non-SCC DFTB (tight binding) gives silicon(IV) oxide (#5) (-2% biaxial strain in the (001) plane) a cell volume per atom of 16 Å^3/atom. Experimentally, unstrained SiO2 (P3221) has a volume of 13.03 Å³/atom (diffraction).